Measurements on GaAs (F-43m) find a volume of 22.59 Å³/atom (diffraction). When wurtzite GaAs (space group P63mc) is calculated with LDA, the volume is 22.3 Å³/atom.
When a substitutional Ca atom in Sr (space group Fm3̄m, No. 225) (site fraction 1/27) is calculated with PBEsol, the lattice constant a is 5.914 Å, the mean distance from the doped site to its 12 nearest neighbours is 4.138 Å and the change in volume per atom is -1.210 %.
We ran PBE+D3(BJ) on LiGaCl₄ (space group C2/m, No. 12) and found that its calculated smallest direct gap is 3.170 eV.
When the (001) surface of β-WB (space group Cmcm) (6.2 Å film) is calculated with PBE, the density of states within about 0.2 eV of the Fermi level is 0.616 states/eV per atom.
When an Y-for-Hf substitution in HfNb₃C₄ (space group R3̄m, No. 166) (site fraction 1/4) is calculated with MACE-MPA-0 (machine-learned potential), the substitution energy is 1.68 eV.
We ran PBEsol on a neutral Ti-site vacancy in Ti₂CN (space group R3̄m, No. 166) (calculated in a cell of 28 atoms) and found that its density of states within about 0.4 eV of the Fermi level is 0.222 states/eV per atom.
When bulk SnO2 (P42/mnm) is measured, the band gap is 3.47 eV (298 K). We ran HSE06@PBE on the rutile SnO₂(001) surface (d_slab = 8.0 Å) and found that its calculated smallest direct gap is 2.184 eV.
We ran HSE06@PBE on Al2SbAs (space group P-4m2) and found that its calculated band gap is 1.29 eV.
When CdHgZnTe₃ (space group P3m1, No. 156) is calculated with MACE-MPA-0 (machine-learned potential), the volume is 34.5 Å³/atom.
When ordered BeSe₀.₇₅S₀.₂₅ (space group P4̄3m, No. 215) is calculated with PBE, the mean electronic relative permittivity is 5.826, the long-wavelength refractive index (mean over directions) is 2.414 and the birefringence (extraordinary less ordinary index) is 0.000.
When C substituting for N (site 3 of 3) in YSc2N3 (space group P-3m1) (16.7% C) is calculated with SCAN (remark: doubtful), the net spin moment of the cell is 0.109 μB and the largest spin moment on one atom is 0.045 μB.
When Na₄MnFeCl₈ (space group P2/m, No. 10) is calculated with optB86b-vdW+U, the largest spin moment on one atom is 4.611 μB.
We ran PBEsol on the (110) face of galena (PbS) (d_slab = 10.4 Å) and found that its surface energy is 0.55 J/m2.
When the Sc₂S₃(010) surface (space group C2/m, No. 12) (d_slab = 21.9 Å) is calculated with vdW-DF-cx, the ionization energy is 5.23 eV.
When the ordered TiSi₀.₅Ge₀.₅(100) surface (space group C2/m, No. 12) (d_slab = 8.7 Å) is calculated with PBEsol, the work function is 3.79 eV.
When a neutral In-on-Sb antisite defect (site 1 of 2) in ordered InAs₀.₂₅Sb₀.₇₅ (space group P4̄m2, No. 115) (calculated in a cell of 32 atoms) is calculated with PBE, the mean outward shift of the defect site's first shell of neighbours is 0.021 Å and the largest shift of a host atom is 0.090 Å.